Simulation summary

Compound & Space group & System & Method & Remark & Result & measured \\
\hline
D03 Fe$_3$Ga & Fm-3m, no. 225 & constrained to the Fe$_3$Si lattice & r2SCAN & - & mean density of states in a window of roughly ±0.2 eV centred on E$_F$ 0.896 states/eV per atom; Fermi velocity averaged over the Fermi surface 3.069 10⁵ m/s; spin polarisation near the Fermi level -60.61 %; largest local magnetic moment (spin contribution) 2.479 Bohr magnetons & unstrained Fe3Ga (Fm-3m): ordered moment = 2.5 μB (for Fe) \\
SnHg$_2$SeTe$_2$ & P-3m1, no. 164 & - & LDA & - & volume 26.0 A^3/atom & - \\
InGaCdO$_4$ & R3m, no. 160 & constrained to the InGaZnO$_4$ lattice & HSEsol & - & computed bandgap 2.41 eV & - \\
BaSc$_2$SnO$_6$ & R32, no. 155 & - & PBE+U+D3(BJ)-ATM & doubtful & hole conductivity effective mass (directional harmonic mean) 1.927 m_0 & - \\
ordered In$_{0.5}$Ga$_{0.5}$O & P4mm, no. 99 & - & rev-vdW-DF2 & - & volume 16.2 A^3/atom & - \\
Sc$_3$AlO$_6$ & Cm, no. 8 & constrained to the Ga$_3$AlO$_6$ lattice & PBE & - & CBM effective mass 0.89 m_0 & - \\
ordered Si$_{0.5}$Ge$_{0.5}$ & Pmna, no. 53 & +4.5% shear deformation between [100] and [010] & GW (G0W0 from PBE) & - & computed smallest valence-to-conduction band gap at the same k-point 0.869 eV & - \\
rutile TiO$_2$ & P4$_2$/mnm, no. 136 & +2.25% shear deformation between [100] and [001] & LDA & - & hole conductivity effective mass (directional harmonic mean) 2.753 m_0; strain energy 2.024 meV atom⁻¹; shearing stress (τ) 2.858 GPa & unstrained TiO2 (anatase, I41/amd): hole mass = 0.8 m_e \\
LiHTa$_2$O$_6$ & R3, no. 146 & P = 1.5 GPa & PBE & - & computed bandgap 3.32 eV & - \\
β-TaNO & P2$_1$/c, no. 14 & - & r2SCAN & - & volume 10.7 A^3/atom & volume = 10.76 Å³/atom (diffraction) \\
ZrGeO$_4$ & I-4m2, no. 119 & +3% isotropic strain within the (110) plane & PBEsol & - & computed smallest valence-to-conduction band gap at the same k-point 2.894 eV & - \\
cubic LaTiO$_3$ & Pm-3m, no. 221 & -1.2% isotropic strain within the (001) plane & PET-MAD-S 1.6 (machine-learned potential) & - & strain energy 4.147 meV atom⁻¹; mean in-plane stress (negative in compression) -4.651 GPa & - \\